First-principles data

Q: What does CHGNet 0.3.0 (machine-learned potential) give for orthorhombic YRhIn$_{2}$ (Cmcm) ((100) biaxial strain, ε = +1.6%)?
A: The V/N is 22.3 Å3/atom.

Task: estimate the PET-OMat-S (machine-learned potential) result for TiTaW2 (F-43m).
Answer: V/N 16.6 Å3/atom

Q: What does PBEsol give for tetragonal LiHg$_{2}$GaTe$_{4}$ (I$\bar{4}$2m)?
A: The V/N is 31.8 Å3/atom.

Q: What does PBEsol give for orthorhombic MoVC (Cmmm)?
A: The V/N is 11.6 Å3/atom.

Task: estimate the PET-OMAD-S (machine-learned potential) result for monoclinic CaLaN$_{4}$ (C2).
Answer: V/N 13.9 Å3/atom

Task: estimate the PET-OMAD-S (machine-learned potential) result for t-hafnium oxide ((001) biaxial strain, ε = -3.6%).
Answer: V/N 10.3 Å3/atom
When unstrained HfO2 (P21/c) is measured, the volume is 11.53 Å³/atom (diffraction).

Task: estimate the LDA result for rhombohedral ZnHg$_{3}$S$_{4}$ (R3m).
Answer: V/N 23.2 Å3/atom

Q: What does PBEsol give for monoclinic BaSr$_{2}$Zn$_{3}$O$_{6}$ (C2)?
A: The V/N is 15.5 Å3/atom.

Q: What does MACE-MPA-0 (machine-learned potential) give for monoclinic Na$_{2}$TlInCl$_{4}$ (P2/m)?
A: The V/N is 28.7 Å3/atom.

Q: What does PET-OMAD-S (machine-learned potential) give for tetragonal WNb$_{2}$Mo$_{3}$ (P4/mmm)?
A: The V/N is 16.0 Å3/atom.

Task: estimate the r2SCAN result for monoclinic HgZnS$_{2}$ (Cm).
Answer: V/N 22.5 Å3/atom

Task: estimate the TM result for gray tin (tin) ((001) biaxial strain, ε = -2.4%).
Answer: V/N 33.7 Å3/atom
When unstrained Sn (Fd-3m) is measured, the volume is 34.19 Å³/atom (diffraction).

Q: What does PBEsol give for orthorhombic PtRh$_{2}$Al$_{4}$ (Cmmm)?
A: The V/N is 14.8 Å3/atom.

Task: estimate the r2SCAN+D3(BJ) result for monoclinic CuCl$_{3}$ (C2/m) (-3.6% uniaxial strain parallel to [001]).
Answer: V/N 21.2 Å3/atom

Task: estimate the r2SCAN+D3(BJ)-ATM result for monoclinic copper germanium sulfide ((001) biaxial strain, ε = -0.75%).
Answer: V/N 17.9 Å3/atom

Q: What does HSE06 give for tetragonal InGa$_{4}$P$_{3}$As$_{2}$ (I$\bar{4}$m2)?
A: The V/N is 22.4 Å3/atom.